Calculated properties

Hf2BN (P63/mmc) by r²SCAN → energy above the convex hull of competing phases 39 meV atom⁻¹, DOS at EF 0.24 per eV per atom
Mg2Ti9N10 (P-3m1), (0001) surface by the study of adsorption in HSE06+D4 (starting from r2SCAN's structures) → chlorine adsorption energy E_ads at the HSE06-D4 level -2.34 eV, OH adsorption energy (HSE06+D4) -2.21 eV, HSE06+D4 adsorption energy difference ΔE_Cl* − ΔE_OH* -0.13 eV
Ac2TeSe (P63/mmc) by r2SCAN+rVV10 → E_f -2.0 eV per atom
Ba5Sc2NbO9Br2 (P4mm) by r2SCAN+rVV10, for its lowest face → surface energy 0.20 J/m2, work function 3.21 eV
CoLuGeO5 (Pbam, no. 55) by r²SCAN → shear modulus G 106 GPa, E 272 GPa
double perovskite MnMgLa2O6 by r2SCAN+U → net magnetization 0.0 Bohr magnetons per atom
Al3MnTa2 (P63/mmc, no. 194), (11-22) surface plane by r²SCAN → electron work function 4.3 eV
HfRb2SI4 (P4/mmm, no. 123), (110) surface plane, against: water by band alignment in G0W0 (on r2SCAN's bands) (remark: from the mean of two faces 0.8 eV apart; about 1.2 eV more on a face of like energy; a learned potential puts a cut that couldn't be used 0.06 J/m² lower) → G0W0 driving force for photocatalytic hydrogen evolution at pH 7 0.42 eV
CoFe3Sc2 (P63/mmc, no. 194) by r²SCAN → average energy of a set of vacancies 2.86 eV
SnMo26 (Im-3m, no. 229) by r²SCAN → incompressibility 265 GPa
Sn4Cu5Sb2 (P-3m1, no. 164) by r2SCAN+rVV10 → E_f 0.0 eV per atom
tetragonal WO3 (P4/ncc, no. 130) by r2SCAN+U → atomic volume 14 Å³ per atom; vs observed: volume 13.74 Å³/atom (diffraction)
BaTb2O4 (C2/m), no spin by r²SCAN → E_f -3.5 eV per atom
Zn5Ba4As4O3 (Pmna, no. 53), (111) surface plane by r²SCAN → surface energy per unit area 0.7 J/m2
Al2Ge2O7 (C2/c, no. 15) by r²SCAN → ρ 4.10 g cm⁻³, cohesive energy 5.64 eV per atom
MgZnAlO2(BO3) (P2/m) by TASK → calculated Eg^dir − Eg (TASK) 0.56 eV
SnScNaO4 (P21/c, no. 14) by r²SCAN → ρ 5.00 g cm⁻³, energy above the convex hull of competing phases 12 meV atom⁻¹, cohesive energy 5.41 eV per atom
Al16Fe7Ti6 (Fm-3m, no. 225) by r²SCAN → average energy of a set of vacancies 1.49 eV
Cr7IrTa8O32 (P-1) by r2SCAN+U → atomic volume 11 Å³ per atom
PdNiTe3 (P63mc, no. 186), nonmagnetic calculation by r2SCAN+rVV10 → atomic volume 22 Å³ per atom
Ca3V12O32B (P1, no. 1) by HSE → atomic volume 13 Å³ per atom
Li5ZnNbN4 (Pmmn) by HSE → calculated electronic band gap 3.8 eV
Ti15PbRb16O40 (Cm, no. 8) by r2SCAN+U → atomic volume 17 Å³ per atom
RhSc2Y (Pnma, no. 62), (100) surface plane by r²SCAN (remark: on (100), with the saddle 0.76 eV below the gas) → r²SCAN barrier height Eb for dissociative chemisorption of gaseous H2O 0.00 eV